DFT results

Within DFT (PBE), a (100) slab of beta-gallium sesquioxide (17.7-Å-thick slab) is found to have an electron affinity of 4.45 eV. Experiment gives the (100) surface of Ga2O3 (C2/m) an electron affinity of 4 eV (single crystal, (100) face, photoemission spectroscopy).